Computed values

At the PBEsol level, an InPt2Pr2(211) slab (P4/mbm) shows a WF of 3.42 eV. According to r2SCAN+rVV10, aluminum monoselenide (P-6m2) has an atomic volume of 25.0 Å³/atom. At the the bands' velocities (r2SCAN, with PBEsol's spin-orbit correction) level, Zr3NaTe6 (P-31m) (spin-orbit: if heavy) shows a Drude plasma frequency calculated with r2SCAN of 2.40 eV. According to r2SCAN+rVV10, InTaO3 (C2/m) has a formation enthalpy of -2.43 eV atom⁻¹. According to r2SCAN+rVV10, Ag8Se (I4/mmm) has a density ρ of 9.97 g/cc, an E_hull (compound itself excluded from the hull) of 36 meV atom⁻¹, an atomization energy per atom of 3.12 eV atom⁻¹ and a D(EF) of 0.22 per eV per atom. According to Boltzmann equation in r2SCAN, with O's mass set to 32, Er4O4S3 (Amm2) (temperature: 300, mass of: O, mass: 32.0) has an orientation-averaged phonon thermal conductivity at 300 K from the Boltzmann transport equation using r²SCAN and a modified mass for one element of 6.26 W/mK, a phonon thermal conductivity κph in the highest-κ direction at 300 K, from the Boltzmann equation with r2SCAN and a modified mass for one element of 8.51 W/mK, a lowest directional κL at 300 K (r2SCAN, phonon BTE, mass of one element altered) of 3.25 W/mK, a ratio of maximum to minimum directional lattice thermal conductivity at 300 K from the Boltzmann transport equation with r2SCAN and an altered atomic mass for one element of 2.62, an isotopically pure average lattice thermal conductivity at 300 K (r2SCAN, BTE, one element's mass changed) of 6.29 W/mK and an average phonon linewidth-to-frequency ratio at 300 K from the r2SCAN Boltzmann transport equation with the mass of one element modified of 1.55 %. According to r2SCAN, antifluorite dipotassium oxide has a net spin moment of 0.00 μB per atom. According to r2SCAN, CdSr2P2 (Cmc21) has a theoretical EP at the smallest direct gap of 0.80 eV. According to r2SCAN, HfK2O3 (P63/mcm) has a net spin moment of 0.00 μB per atom. At the r2SCAN level, SnInY (Cmcm) shows a shear modulus G of 25 GPa and an elastic modulus of 66 GPa. At the r2SCAN level, Gd2CaO4 (Fd-3m) shows a largest atomic magnetic moment of 6.86 Bohr magnetons, a magnetisation μ0M of 0.00 T and a ferromagnetic stabilization energy relative to the lowest competing magnetic order of -4 meV per magnetic atom. At the G0W0@r2SCAN level, Y4Sb3S (R-3m) (start: r²SCAN) shows a hot-electron lifetime at 2 eV (G0W0) of 6.2 fs, a G₀W₀ IMFP for 2 eV electrons of 2.7 nm, an inelastic lifetime τ of 2 eV holes in the G0W0 approximation of 12.9 fs, a G0W0 hole inelastic mean free path at 2 eV of 3.9 nm and a G₀W₀ IMFP for 5 eV electrons of 1.0 nm. According to r2SCAN, an AlIn2Sb3(116) slab (I-4m2) has an ionisation energy of 4.87 eV. According to r2SCANh, BeCu2GeTe4 (I-4) has an atomic volume of 25.5 Å³/atom. At the r2SCAN level, C40 vanadium disilicide (P6422) shows an a* minus b* in the CIE L*a*b* colour space of -5.3. At the Boltzmann equation in the hybrid HSE06 level, PdRb2P2 (Cmcm) shows a wave-like tunneling fraction of κL at 300 K from the Boltzmann transport equation with HSE06 of 12.79 %, a ratio of maximum to minimum directional lattice thermal conductivity at 300 K from the Boltzmann transport equation with HSE06 of 2.17, a lattice contribution to the thermal conductivity at 300 K, minimized over direction (Boltzmann equation, HSE06 hybrid functional) of 0.56 W/mK, a mean relative phonon linewidth at 300 K (BTE, HSE06) of 3.43 % and a HSE06 lattice thermal conductivity κ_lat at 300 K, averaged over x, y and z of 0.838 W/mK. At the r2SCAN level, the (11-20) surface of GaSiO3 (P-31m) shows a γ_surf of 1.27 J/m2. According to phonons alone in r2SCAN, at 300 K, Sc3AsS2 (Immm) has a r2SCAN electron mean free path at 300 K, including any spin-orbit correction of 5.5 nm and an intrinsic (phonon-limited) resistivity ρ at 300 K of 22.36 μΩ-cm. At the r2SCAN level, a NiYC(101) slab (P42/mmc) (without spin polarization) shows a γ_surf of 1.87 J/m2. At the isotropic Eliashberg theory in r2SCAN level, Pd5B2 (C2/c) shows a Tc (iso. Eliashberg, r2SCAN) of 0.0 K. At the r2SCAN level, Ni3Si4 (R-3m) shows a ρ(300 K) of 11.1 μΩ-cm. At the r2SCAN+rVV10 level, ZrHg3Se2Br6 (P21/c) shows a density ρ of 6.20 g/cc, an E_hull (compound itself excluded from the hull) of -11 meV atom⁻¹ and an atomization energy per atom of 2.80 eV atom⁻¹. Experiment gives ZrHg3Se2Br6 (phase not stated) a density of 6.16 g/cm³ (calculated from lattice parameters, X-ray density). According to r2SCAN+rVV10, BiSb3Te3 (R3m) has an atomic volume of 32.9 Å³/atom. According to r2SCAN, the (103) surface of Ti6ON2 (P42/mnm) has a γ_surf of 2.54 J/m2. At the r2SCAN+rVV10 level, thulium cobaltite (Pnma) shows an atomic volume of 9.8 Å³/atom. Measurements on TmCoO3 (Pnma) find a volume of 10.13 Å³/atom (diffraction). According to r2SCAN, Al2ZnLi3 (I41/amd) (spin-orbit: if heavy) has an Allen-Dynes logarithmic average frequency ωln (r2SCAN, any SOC correction included) of 24.8 meV and a λ⟨ω²⟩ (r2SCAN, with any SOC correction) of 246 meV². At the r2SCAN level, holmium aluminate (Pm-3m) shows a density ρ of 8.07 g/cc and an E_hull (compound itself excluded from the hull) of 149 meV atom⁻¹. According to r2SCAN, AlMgSi (Pnma) has a theoretical band gap Eg of 0.00 eV. At the HSE06 level, LaVN3 (P21/c) shows a theoretical band gap Eg of 1.60 eV. At the r2SCAN level, magnesium niobate (P42/mnm) shows a formation enthalpy of -2.96 eV atom⁻¹. As measured, MgNb2O6 (Pbcn) has a formation enthalpy of -2576 kJ/mol (powder, DSC heat of reaction of MgO with Nb2O5). According to derived from AMSET without the carriers' screening of phonons (r2SCAN's bands fitted to HSE06's, with spin-orbit coupling), and from the phonons' Boltzmann equation (r2SCAN), AlSiCN (P3m1) has a figure of merit zT at 600 K and optimal hole doping, with κl scaled from its 300 K value of 0.0056. According to G0W0@r2SCAN, Rh2YB2C (I4/mmm) has a hot-electron lifetime at 2 eV (G0W0) of 11.2 fs, a G₀W₀ IMFP for 2 eV electrons of 5.6 nm, a G₀W₀ IMFP for 5 eV electrons of 1.3 nm, an inelastic lifetime τ of 2 eV holes in the G0W0 approximation of 3.9 fs and a G0W0 hole inelastic mean free path at 2 eV of 1.41 nm.